Calculated properties

HfSe2 [I-42d] by RPBE (remark: doubtful) -> orientationally averaged effective hole mass (harmonic average) 1.987 m₀
Sc<sub>2</sub>GaN<sub>3</sub> [P-3m1, trigonal], constrained to the Sc<sub>2</sub>AlN<sub>3</sub> lattice by PBE -> orientationally averaged effective hole mass (harmonic average) 0.568 m₀, polycrystalline shear modulus in the Voigt-Reuss-Hill approximation 126.9 GPa, modulus of elasticity (Hill average) 322.8 GPa, elastic modulus C<sub>11</sub> 451.7 GPa, elastic modulus C<sub>12</sub> 149.6 GPa
W2Mo2Se7Te [Cm] by rVV10 -> orientationally averaged effective hole mass (harmonic average) 1.046 m₀
LuAgSeTe [R3m, rhombohedral] by RPBE -> orientationally averaged effective hole mass (harmonic average) 0.232 m₀
ZnGeN<sub>2</sub> [R-3m, rhombohedral] by PBE+D3 -> orientationally averaged effective hole mass (harmonic average) 0.631 m₀, polycrystalline shear modulus in the Voigt-Reuss-Hill approximation 92.30 GPa, modulus of elasticity (Hill average) 239.8 GPa, elastic modulus C<sub>11</sub> 419.5 GPa, elastic modulus C<sub>12</sub> 117.6 GPa
Ga<sub>5</sub>P<sub>2</sub>As<sub>2</sub>Sb [Cm, monoclinic], +2% biaxial strain in (001), no Poisson relaxation by PBEsol (remark: doubtful: the gap is so narrow that the bands may be inverted) -> orientationally averaged effective hole mass (harmonic average) 0.065 m₀
CsPbBr<sub>3</sub> [Pm-3m, cubic], constrained to the CsHgBr<sub>3</sub> lattice by r2SCAN -> orientationally averaged effective hole mass (harmonic average) 0.089 m₀; vs experimental value: unstrained CsPbBr3 (Pnma): hole mass 0.24 m_e (single crystal, angle-resolved photoelectron spectroscopy)
GeBi<sub>4</sub>Te<sub>7</sub> [P-3m1, trigonal], at 3 GPa by r2SCAN -> orientationally averaged effective hole mass (harmonic average) 0.037 m₀
ScNbO4 [Cmmm], +2.25% shear strain between [001] and [100] by PBE -> orientationally averaged effective hole mass (harmonic average) 2.187 m₀, strain energy E<sub>s</sub> 2.287 meV per atom, σ<sub>shear</sub> 2.691 GPa
PbGe<sub>4</sub>Se<sub>3</sub>Te<sub>2</sub> [R3m, rhombohedral] by LDA (remark: doubtful: the gap is so narrow that the bands may be inverted) -> orientationally averaged effective hole mass (harmonic average) 0.131 m₀
Pb<sub>3</sub>GaPO<sub>7</sub> [P6<sub>3</sub>mc, hexagonal] by r2SCAN (remark: doubtful) -> orientationally averaged effective hole mass (harmonic average) 1.441 m₀
Sr<sub>3</sub>WO<sub>6</sub> [R-3, rhombohedral], constrained to the Ca<sub>3</sub>WO<sub>6</sub> lattice by WC -> orientationally averaged effective hole mass (harmonic average) 3.073 m₀
W3MoS4Se4 [P3m1], -3% biaxial strain in the (0001) plane by GFN1-xTB (tight binding) (remark: doubtful) -> orientationally averaged effective hole mass (harmonic average) 1.279 m₀
Ge₄SSeTe₂ [Pm] by GLLB-SC -> orientationally averaged effective hole mass (harmonic average) 0.208 m₀
SiO<sub>2</sub> [C2, monoclinic], -3% [010] uniaxial strain, lateral dimensions fixed by optB88-vdW (remark: doubtful) -> orientationally averaged effective hole mass (harmonic average) 4.926 m₀
YPbPI₂ [P6̄m2] by optB88-vdW -> orientationally averaged effective hole mass (harmonic average) 0.710 m₀
ZrTi<sub>3</sub>O<sub>8</sub> [Cmmm, orthorhombic], [100]–[010] shear strain: +3% by LDA -> orientationally averaged effective hole mass (harmonic average) 2.786 m₀, strain energy E<sub>s</sub> 1.242 meV per atom, σ<sub>shear</sub> 1.218 GPa
PbMnCl<sub>2</sub>I<sub>2</sub>, 2D sheet by revPBE -> orientationally averaged effective hole mass (harmonic average) 1.998 m₀, highest spin moment of any atom 4.330 μB
SbSBr [Pnma, orthorhombic], (100) plane strained biaxially by -1.2% by PBE+D3(BJ) -> orientationally averaged effective hole mass (harmonic average) 0.653 m₀, strain energy E<sub>s</sub> 1.438 meV per atom, average in-plane stress (tensile positive) -0.714 GPa
ScCdInO4 [Imma] by LDA -> orientationally averaged effective hole mass (harmonic average) 2.181 m₀
TaNbO<sub>5</sub> [P2/m, monoclinic] by GLLB-SC (remark: doubtful) -> orientationally averaged effective hole mass (harmonic average) 5.969 m₀
K<sub>2</sub>TeI<sub>6</sub> [Fm-3m, cubic] by r2SCAN (remark: doubtful) -> orientationally averaged effective hole mass (harmonic average) 0.853 m₀
InGaO<sub>3</sub> [Cm, monoclinic] by PBEsol -> orientationally averaged effective hole mass (harmonic average) 1.894 m₀
B-Nb<sub>2</sub>O<sub>5</sub> [C2/c, monoclinic], ε_[010] = -0.8%, uniaxial by r2SCAN -> orientationally averaged effective hole mass (harmonic average) 3.904 m₀
LaZrNO2 [Pmma] by rSCAN (remark: doubtful) -> orientationally averaged effective hole mass (harmonic average) 0.663 m₀
Ga<sub>2</sub>AlN<sub>3</sub> [P6<sub>3</sub>mc, hexagonal] by r2SCAN -> orientationally averaged effective hole mass (harmonic average) 0.610 m₀
M'-YTaO<sub>4</sub> [P2/c, monoclinic], (100) plane strained biaxially by -0.5% by PBEsol -> orientationally averaged effective hole mass (harmonic average) 1.820 m₀, strain energy E<sub>s</sub> 0.671 meV per atom, average in-plane stress (tensile positive) -1.394 GPa
Na<sub>4</sub>Br<sub>3</sub>Cl [Pm-3m, cubic], (001) plane strained biaxially by +2% by r2SCAN -> orientationally averaged effective hole mass (harmonic average) 1.131 m₀, strain energy E<sub>s</sub> 3.400 meV per atom, average in-plane stress (tensile positive) 1.069 GPa
TiPtS<sub>4</sub> [P2/m, monoclinic] by PBE -> orientationally averaged effective hole mass (harmonic average) 0.511 m₀
K<sub>3</sub>SbTe<sub>4</sub> [R3c, rhombohedral], ε_[11-20] = -1.6%, uniaxial by PBE -> orientationally averaged effective hole mass (harmonic average) 0.930 m₀, strain energy E<sub>s</sub> 0.160 meV per atom, longitudinal stress in uniaxial tension (+) or compression (−) -0.070 GPa
MgCd<sub>2</sub>Te<sub>3</sub> [P3m1, trigonal], ε_[11-20] = -1.2%, uniaxial by PBEsol -> orientationally averaged effective hole mass (harmonic average) 0.241 m₀, strain energy E<sub>s</sub> 0.647 meV per atom, longitudinal stress in uniaxial tension (+) or compression (−) -0.464 GPa
orthorhombic SiS<sub>2</sub>, ε_[010] = -1.5%, uniaxial by PBE+D3 -> orientationally averaged effective hole mass (harmonic average) 1.570 m₀, strain energy E<sub>s</sub> 0.131 meV per atom, longitudinal stress in uniaxial tension (+) or compression (−) -0.105 GPa